Calculated properties

- Tl2InSbS4 in P-42m: PBE volume 30.2 Å³/atom
- Na2SnCl6 in Fm-3m: optB88-vdW volume 26.7 Å³/atom
- HfZr3Se8 in P-3m1, +1.5% biaxial strain in the (0001) plane: MACE-MPA-0+D3(BJ) (machine-learned potential) volume 25.1 Å³/atom
- Sr2ZrHfO6 in I4/m: PBEsol volume 13.6 Å³/atom
- Mo2SSe2Te in Cm, [001] axis strained uniaxially by +1.2%: r2SCAN+D3(BJ) volume 21.1 Å³/atom
- YPb3 in Pm-3m: PBEsol volume 27.7 Å³/atom; vs experiment: volume 28.05 Å³/atom (diffraction)
- Co3Cu2 in Immm, [100] axis strained uniaxially by +1.6%: LDA volume 10.4 Å³/atom
- PdCoGeSi in Pm: r²SCAN volume 13.7 Å³/atom